First-principles data

Formula; Space group; Case; Functional; Remark; Result; lab value
AlSc2YN4; #8; -; DFT-r2SCAN; -; "hole mass (harmonic mean over directions) 0.506 m_e; shear modulus (Hill average) 122.5 GPa; Young's modulus (Hill average) 300.2 GPa; Poisson's ratio (Hill average) 0.225; longitudinal speed of sound in a polycrystal 8.595 km/s"; -
hexagonal LiO; P63/mmc; -1.5% uniaxial strain along [1-100]; DD-r²SCANH; -; "calculated smallest direct gap 6.597 eV; median energy of the optical transitions 15.26 eV"; unstrained LiO (P63/mmc): optical gap 3.0 eV (powder, 295 K, UV/Vis diffuse reflectance)
Ca4N2HBr; R-3m; -; DFT-PBEsol; -; bulk modulus 58 GPa; -
ordered CuIn0.5Ga0.5Te2; #38; -; DFT-PBEsol; -; energy relative to the I-42m order 7.243 meV/atom; -
PbNiLuLi; #216; -; DFT (LDA); -; volume 16 Å³ per atom; -
C5H10N2O7P2; #2; P = 4 GPa; rVV10; -; hole mass (harmonic mean over directions) 3.045 m_e; -
SnCaSr2O; #123; constrained to the Sr2PbSnO lattice; DFT-r2SCAN; -; "mean distance to the nearest neighbour 2.757 Å; mean distance from the Ca site to its 2 nearest neighbours 2.567 Å"; -
In8PdCe2; #123; ε_[100] = -1.5%, uniaxial; DFT-PBEsol; -; "largest spin moment on one atom 0.494 μB; energy relative to the unstrained cell 1.908 meV/atom; uniaxial stress, positive in tension -1.589 GPa"; -
PdSe; #194; -; BEEF-vdW; -; "density of states within about 0.2 eV of the Fermi level 0.527 states/eV per atom; mean Fermi velocity 4.307 10⁵ m/s; shear modulus (Hill average) 8.94 GPa; Young's modulus (Hill average) 26.04 GPa; elastic constant C11 109.5 GPa; elastic constant C12 103.7 GPa"; -
Pb2Li2YCa; #164; -; r²SCAN+SOC; -; calculated band gap 0.0 eV; -
AlCuTe2; #122; ε_[001] = -2.25%, uniaxial; DFT-PBEsol; -; mean electron mass 0.10 electron masses; -
MnRb2Cl6; #225; tetrahedral spin order; DFT (LDA); -; net moment 0.0 μB per atom; -
FePt4Pd4; I4/mmm; -; EAM (force field); without LO-TO splitting; top optical phonon 211 cm⁻¹; -
Ce2S2Te; #164; -; PBEsol+SOC; -; "largest spin moment on one atom 0.861 μB; largest orbital moment on one atom, in size 0.926 μB"; -
Au3TaS3Te; R3m; -; DFT-r2SCAN; -; "elastic constant C13 26.32 GPa; elastic constant C33 43.97 GPa; elastic constant C44 21.60 GPa; Poisson's ratio (Hill average) 0.282; longitudinal speed of sound in a polycrystal 2.776 km/s; transverse speed of sound in a polycrystal 1.530 km/s"; -
ordered Zr0.75Ti0.25Se2; #65; -; DFT-PBEsol; -; energy of formation -1.1 eV per atom; -
Ta4FeP; P4/mcc; -2.4% biaxial strain in the (001) plane; vdW-DF-cx; -; density of states within about 0.4 eV of the Fermi level 0.830 states/eV per atom; -
NbBiPb2O6; #12; -; mBJ; -; hole mass (harmonic mean over directions) 0.514 m_e; -
CdSnTeSe; #123; -; DFT-HSE06; doubtful: it includes the strain energy of another functional's geometry; energy of formation -0.4 eV per atom; -
PbNi6Ti; #123; -; PET-OMat-S (machine-learned potential); -; lowest optical phonon at the zone centre (negative if imaginary) 91.94 cm⁻¹; -
ordered Sn1.5GeSi0.5N4; #160; [1-100] axis strained by +1%, remaining dimensions unchanged; DFT-HSE06; -; mean electron mass 0.23 electron masses; -
Pt3NiTe4; #69; -; AM05; -; density of states within about 0.2 eV of the Fermi level 0.410 states/eV per atom; -
S; #14; -; HSE06+D3; -; calculated smallest direct gap 3.612 eV; -
Ni5Co2Sn; I4/mmm; -; DFT-r2SCAN; -; "density of states within about 0.2 eV of the Fermi level 0.785 states/eV per atom; spin polarisation near the Fermi level -56.02 %; shear modulus (Hill average) 78.04 GPa; Young's modulus (Hill average) 206.9 GPa; elastic constant C11 251.3 GPa; elastic constant C12 190.8 GPa"; -